Crystal & Space group & System & Functional & Result & expt. \\
\hline
Mo1 Ni2 & P6/mmm & - & PET-OMat-S (machine-learned potential) & bulk modulus B$_0$ 229 GPa & - \\
Ca2Pt4Al3Si & P-4m2 & neutral Ca vacancy, 30-atom cell & HSE & average DOS within approximately ±0.4 eV of the Fermi level 0.368 states/eV per atom & - \\
ScTaO4 & Pmn21 & (100) surface, 3.9 Å film & GGA-PBEsol & ionization energy 7.6 eV & - \\
(001) Pt2 Th1 surface & I4/mmm & 7.2 Å film & r²SCAN & calculated E$_g$ 0.0 eV & bulk Pt2 Th1 (I4/mmm): band gap 0 eV (metallic, no gap) \\